Simulation summary

compound  symmetry  case  theory  remark  result  observed
Al2Se5  I4/m  -  r2SCAN  -  electron effective mass m* 0.65 m0  -
BIn2PSb2  I-4m2, No. 119  -  LDA  doubtful: it includes the strain energy of another functional's geometry  E_form 0.20 eV per atom  -
Ba2CaS4Sr  P2/m, No. 10  +2.25% axial strain in the [100] direction  LDA (VWN)  -  theoretical bandgap 1.98 eV  -
AlAs4In3  P3m1, No. 156  +1.5% (0001) biaxial strain, out-of-plane dimension fixed  r2SCAN+D3(BJ)-ATM  -  strain-induced change in total energy 5.568 meV atom⁻¹; average of the two in-plane principal stresses (tension taken as positive) 2.153 GPa  -
AlGa3N4  P-43m, No. 215  +2.4% biaxial strain parallel to (001)  WC  -  theoretical bandgap 2.14 eV  AlGa3N4 (alloy, P63mc): band gap = 3.95 eV (film, 106 nm, 300 K, spectroscopic ellipsometry)
PoSe8Te3  P2/m, No. 10  -  vdW-DF2  -  Hill shear modulus 11.09 GPa; isotropic Young's modulus in the Voigt–Reuss–Hill (VRH) scheme 28.85 GPa; highest Γ-point phonon frequency of the simulation cell 186.1 1/cm; enthalpy of mixing ΔH_mix from the R-3m end members TeSe2 and PoSe2 1.362 meV atom⁻¹; νH 0.301  -
LaMn2P4Ru2Y  C222, No. 21  -  HSE06  -  density of electronic states g(E) within roughly 0.2 eV on either side of the Fermi level 0.328 states/eV per atom  -
Al3As2Bi2Ga  P3m1, No. 156  -  PET-MAD-S 1.6 (machine-learned potential)  -  second-order elastic constant C44 25.50 GPa; νH 0.265; speed of sound (longitudinal, polycrystalline) 4.105 km/s; polycrystalline transverse sound velocity 2.321 km/s; Debye temperature from elastic constants 254.7 K  -
AlLuNb2O8  Cm, No. 8  -  r2SCAN  -  electron effective mass m* 1.25 m0  -
NbPt3Ru6Ta2  C2/m, No. 12  P = 4 GPa  HSE06  -  cell volume per atom 14.4 A^3/atom  -
TiMoSi2C4  P3m1  at 16 GPa  r2SCAN+SOC  -  theoretical bandgap 0.00 eV  -
TiPtCu2  I4/mmm  -  PET-OMAD-S (machine-learned potential)  -  second-order elastic constant C44 99.68 GPa; νH 0.341; speed of sound (longitudinal, polycrystalline) 4.697 km/s; polycrystalline transverse sound velocity 2.306 km/s; Debye temperature from elastic constants 325.5 K  -
AgAu2InNi  P3m1, No. 156  -  PBEsol  -  bulk modulus K 124 GPa  -
L21 InMnPd2  -  P = 10 GPa  HSE06  -  cell volume per atom 15.5 A^3/atom  -
InGa3Al4P8  R3m  -  PBEsol  -  harmonic average of the effective mass of holes over crystal directions 0.376 m0; Hill shear modulus 45.60 GPa; isotropic Young's modulus in the Voigt–Reuss–Hill (VRH) scheme 115.6 GPa; second-order elastic constant C11 152.0 GPa; second-order elastic constant C12 52.27 GPa  -
CoF6Sr  R-3m, No. 166  +2.25% axial strain in the [1-100] direction  PET-OMat-S (machine-learned potential)  without LO-TO splitting  highest Γ-point phonon frequency 581 1/cm  -